Calculated properties

Within PET-OMat-S (machine-learned potential), In3Al2P3As2 [R3m, No. 160] is found to have an average volume per atom of 25.2 Å3/atom.

Within DFT (r2SCAN), Sn2GeTe3 [C2/m, No. 12] is found to have an average volume per atom of 30.3 Å3/atom.

Within PET-OMat-S (machine-learned potential), ordered Ta0.5Nb0.5P [Pmm2, No. 25] is found to have an average volume per atom of 16.1 Å3/atom.

sphalerite ZnSe was studied in Stillinger-Weber (force field), where its average volume per atom equals 22.8 Å3/atom. In experiments on it, the volume is 22.76 Å³/atom (diffraction).

TiO2(B) was studied in PET-OMat-S (machine-learned potential), where its average volume per atom equals 12.2 Å3/atom. As measured, TiO2 (P42/mnm) has a volume of 10.41 Å³/atom (diffraction).

Within PET-OMat-S (machine-learned potential), ScAl2InN4 [Cm, No. 8] is found to have an average volume per atom of 10.5 Å3/atom.

Al4Ga2NP2As3 [Cm] was studied in DFT (r2SCAN), where its average volume per atom equals 19.7 Å3/atom.

Within DFT (PBE), Mg3Sb2 [C2/m, No. 12] is found to have an average volume per atom of 26.6 Å3/atom. Experiment gives Mg3Sb2 (P-3m1) a volume of 26.18 Å³/atom (diffraction).

ordered Zn0.25Cd0.75Te [P-43m, No. 215] was studied in PET-OMAD-S (machine-learned potential), where its average volume per atom equals 32.6 Å3/atom.

Within PET-MAD-S 1.6 (machine-learned potential), TiVGe2 [Imm2, No. 44] (remark: doubtful: it relaxed to a cell whose proportions differ from the given one's by over 8%) is found to have an average volume per atom of 15.3 Å3/atom.

Within DFT (r2SCAN), ordered Mg0.5Zn0.5S [P-4m2, No. 115] is found to have an average volume per atom of 21.1 Å3/atom.

Within DFT-LDA, TiPI [P3m1, No. 156] is found to have an average volume per atom of 22.2 Å3/atom.

Within DFT (PBEsol), Mg2CdO3 [Immm, No. 71] is found to have an average volume per atom of 10.7 Å3/atom.

Al2AsP [P-4m2] was studied in MS2, where its average volume per atom equals 21.7 Å3/atom.

Within DFT-LDA, Si7C [P-43m] is found to have an average volume per atom of 16.7 Å3/atom.

ordered Hf0.25Zr0.75O2 [I-42m, No. 121] was studied in SevenNet-0 (machine-learned potential), where its average volume per atom equals 11.6 Å3/atom.